[PET-MAD-S 1.6 (machine-learned potential)] Cd₂HgS₃ (P3m1): B_0 = 58 GPa
[MACE-MPA-0+D3(BJ) (machine-learned potential)] Sc₃AlO₆ (Cm): B_0 = 142 GPa
[DFT-LDA] sodium fluoride (F4̄3m): B_0 = 42 GPa [experiment: NaF (Fm-3m): bulk modulus = 45.7 GPa]
[PET-MAD-S 1.6 (machine-learned potential)] Ga₆P₂AsSb₃ (P3m1): B_0 = 60 GPa
[MEAM (force field)] MnCo₃ (Pm3̄m): B_0 = 190 GPa
[SevenNet-l3i5+D3(BJ) (machine-learned potential)] GaAl₂B₃N₆ (Cm): B_0 = 162 GPa
[DFT (PBE)] rock-salt scandium mononitride: B_0 = 200 GPa [experiment: bulk modulus = 221 GPa (powder, synchrotron XRD in a diamond anvil cell to 53.9 GPa)]
[DFT (PBEsol)] Ga2CO (P-6m2): B_0 = 154 GPa
[PET-OMat-S (machine-learned potential)] Ta₂SiGe₃ (Amm2): B_0 = 147 GPa
[SevenNet-l3i5 (machine-learned potential)] 4H-elemental silver (P6₃/mmc): B_0 = 93 GPa [experiment: Ag (fcc, Fm-3m): bulk modulus = 100 GPa]
[PET-OMat-S (machine-learned potential)] CdNiS2 (R3m): B_0 = 66 GPa
[SevenNet-0 (machine-learned potential)] Fe₇Pt₈Pd (Cmmm): B_0 = 169 GPa
[DFT (PBEsol)] lithium phosphide (Fm3̄m): B_0 = 46 GPa [experiment: Li3P (hexagonal Na3As-type, P63/mmc): bulk modulus = 30 GPa (powder, 300 K, XRD pressure-volume data)]
[DFT (PBE)] Sc₃In₂N₅ (R3̄m): B_0 = 183 GPa
[SevenNet-0 (machine-learned potential)] Sn₂Ge₃Si₇ (P3m1): B_0 = 64 GPa
[PET-MAD-S 1.6 (machine-learned potential)] AuCuSnIn (P3m1): B_0 = 80 GPa
[DFT-LDA] LaYCu₂Sb₄ (P4mm): B_0 = 82 GPa
[EAM (force field)] TiMo (Pm-3m): B_0 = 178 GPa
[SevenNet-0 (machine-learned potential)] SrTe₂ (I4/mcm): B_0 = 33 GPa
[PET-OMAD-S (machine-learned potential)] NbTiSiGe (Pmmm): B_0 = 145 GPa
[MACE-MPA-0 (machine-learned potential)] BaPTe₃ (P2₁/c): B_0 = 24 GPa
[SevenNet-l3i5 (machine-learned potential)] Sn₂ZrTiO₆ (R3m): B_0 = 105 GPa
[PET-OMat-S (machine-learned potential)] CoPt₃GeSi₃ (Pm): B_0 = 171 GPa
[MACE-MPA-0+D3(BJ) (machine-learned potential)] BaSrP₄O₁₂ (P2/m): B_0 = 141 GPa